Computed values

compound; symmetry; case; functional; remark; result; observed
Ru2CuAl; Fm-3m; -; PET-OMat-S (machine-learned potential); -; "Voigt–Reuss–Hill shear modulus 75.12 GPa; VRH Young's modulus 200.3 GPa; Hill-averaged Poisson ratio 0.333; polycrystalline longitudinal sound velocity 5.731 km/s; transverse elastic wave velocity in the polycrystal 2.866 km/s; ΘD (elastic) 404.2 K"; -
AlMo2W; P42/mmc; -; PET-OMAD-S (machine-learned potential); -; "second-order elastic constant C44 110.1 GPa; Hill-averaged Poisson ratio 0.262; polycrystalline longitudinal sound velocity 6.086 km/s; transverse elastic wave velocity in the polycrystal 3.458 km/s; ΘD (elastic) 464.2 K"; -
AgInGeTe4; I-4; -; DFT (LDA); doubtful: it includes the strain energy of another functional's geometry; heat of formation -0.08 eV per atom; -
Hg2SiGeP4; I-4; -; PET-OMat-S (machine-learned potential); -; atomic volume 22.4 A^3/atom; -
Mg3Ca; I4/mmm; on the lattice of Mg3Y; optPBE-vdW; -; computed energy band gap 0.00 eV; -
CaAg; Cmcm; -; WC; -; "N(E) within ~0.2 eV of EF 0.575 states/eV per atom; Fermi velocity averaged over the Fermi surface 5.726 10⁵ m/s"; -
ordered Ti0.75Hf0.25Al2; P3m1; -; DFT-HSE06; -; computed energy band gap 0.00 eV; -
CaF2; Fm-3m; +2.25% shear strain between [001] and [110]; SCAN; -; computed smallest direct gap 8.170 eV; unstrained CaF2 (Fm-3m): smallest direct gap 12.1 eV (far-UV reflectance)
HgBe2SSe2; Cmc21; -; DFT-HSE06; -; min. optical phonon freq. at Γ (imag. as negative) 44.38 cm-1; -
BiHgCsF6; P3; -; DFT-r2SCAN; -; computed smallest direct gap 3.567 eV; -
ordered Hf0.5Zr0.5V5; C2/m; -; DFT-HSE06; doubtful: it includes the strain energy of another functional's geometry; heat of formation 0.16 eV per atom; -
AgCd2GaSe4; I-42m; -; PET-OMAD-S (machine-learned potential); -; B0 53 GPa; -
ordered CdS0.25Se0.75; Cm; -; revM11; -; computed smallest direct gap 6.002 eV; -
rhombohedral AlBiO3; R3c; (11-20) biaxial strain, ε = +2.4%; DFT-r2SCAN; -; "strain energy 10.26 meV atom⁻¹; avg. in-plane stress (+ = tension) 5.845 GPa"; -
Mo2W2S7Se; P3m1; (0001) biaxial strain, ε = -1.5%; PET-OMAD-S+D3(BJ) (machine-learned potential); -; min. optical phonon freq. at Γ (imag. as negative) 23.71 cm-1; -
Rh2CuAl4; P4/mmm; -; DFT-PBEsol; doubtful; N(E) within ~0.2 eV of EF 0.392 states/eV per atom; -